Calculated properties

MGGAC run on AgNaCl2 (space group P-4m2, #115) finished: calculated E_g (direct) = 3.207 eV
r2SCAN+D3(BJ) run on N (space group P63/mmc), +1.5% uniaxial strain along [11-20] finished: lowest q = 0 optical phonon frequency ν_opt (minus sign if imaginary) = -55.64 cm^-1
PET-OMAD-S (machine-learned potential) run on PdSrSb (space group P-6m2, #187) finished: cell volume per atom = 26.2 Å³/atom
PET-MAD-S 1.6 (machine-learned potential) run on TaPt2 (space group Immm) finished: cell volume per atom = 15.8 Å³/atom; vs lab value: TaPt2 (Cmcm): volume = 15.90 Å³/atom (diffraction)
HSE06 run on Mo4W2TaHf (space group P4/mmm, #123) finished: calculated electronic band gap = 0.00 eV
BEEF-vdW run on AlIr2HfY (space group I-4m2, #119) finished: density of states N(E) averaged over approximately E_F ± 0.2 eV = 0.682 states/eV per atom
PET-OMat-S+D3(BJ) (machine-learned potential) run on B3N2As (space group I-4m2), at 5 GPa finished: cell volume per atom = 7.9 Å³/atom
SevenNet-0 (machine-learned potential) run on Au3Mn2 (space group I4/mmm) (remark: not the ground state) finished: lowest q = 0 optical phonon frequency ν_opt (minus sign if imaginary) = 49.86 cm^-1
RPA@r2SCAN run on Ru2TiGe (space group P4/mmm, #123) finished: formation energy per atom = -0.65 eV atom⁻¹
MACE-MPA-0 (machine-learned potential) run on Pt2Mo (space group I4/mmm, #139), lattice fixed to that of TaPt2 (remark: without LO-TO splitting) finished: highest optical phonon frequency at Γ = 129 cm^-1
PBEsol run on RuPdCaSi2 (space group F222, #22) finished: density of states N(E) averaged over approximately E_F ± 0.4 eV = 0.401 states/eV per atom, maximum zone-centre vibrational frequency of the computational cell = 416.1 cm^-1
evGW@r2SCAN run on Mg3HgS4 (space group P-43m), at 4 GPa finished: calculated electronic band gap = 4.06 eV
HSE06 run on CuTaGe (space group P63/mmc, #194), lattice fixed to that of ZrCuGe finished: density of states N(E) averaged over approximately E_F ± 0.2 eV = 0.410 states/eV per atom
r2SCAN+SOC run on Pd5PtCu2 (space group I4/mmm) finished: density of states N(E) averaged over approximately E_F ± 0.4 eV = 0.904 states/eV per atom, excess enthalpy over a mechanical mixture of Pm-3m Pd3Cu and Pm-3m Pt3Cu = -8.495 meV atom⁻¹
r²SCAN run on CrTiLi2S4 (space group P2/m, #10) finished: density of states N(E) averaged over approximately E_F ± 0.2 eV = 0.324 states/eV per atom, DOS spin polarization near E_F = 97.75 %, largest atomic spin magnetic moment = 3.022 Bohr magnetons
HSE06 run on TaHf3CN3 (space group P4/mmm, #123) finished: calculated electronic band gap = 0.00 eV
r²SCAN run on AcKSe2 (space group R-3m) finished: lowest q = 0 optical phonon frequency ν_opt (minus sign if imaginary) = 85.19 cm^-1, ε_∞ (isotropic average) = 4.489, isotropically averaged refractive index n(λ → ∞) = 2.119, signed birefringence (n_ε − n_ω) = -0.238
SevenNet-0 (machine-learned potential) run on MgCa2Te3 (space group P-3m1, #164) finished: lowest q = 0 optical phonon frequency ν_opt (minus sign if imaginary) = 58.40 cm^-1
optB86b-vdW run on ordered Sr0.5Ca0.5F2 (space group I41/amd, #141) finished: calculated electronic band gap = 6.95 eV
HSE06 run on Bi2Ti2ZrSc (space group I4mm, #107) (remark: without LO-TO splitting) finished: highest optical phonon frequency at Γ = 278 cm^-1
mBEEF run on In4BAs5 (space group I-4) finished: formation energy per atom = -0.21 eV atom⁻¹
r2SCAN+rVV10 run on Al5P3AsSb (space group R3m) finished: cell volume per atom = 22.5 Å³/atom
rev-vdW-DF2 run on ordered Ga0.75Al0.25As0.5Sb0.5 (space group Pmm2, #25) finished: cell volume per atom = 26.9 Å³/atom
LAK run on AlZnAu2Mg (space group P3m1, #156) finished: density of states N(E) averaged over approximately E_F ± 0.2 eV = 0.226 states/eV per atom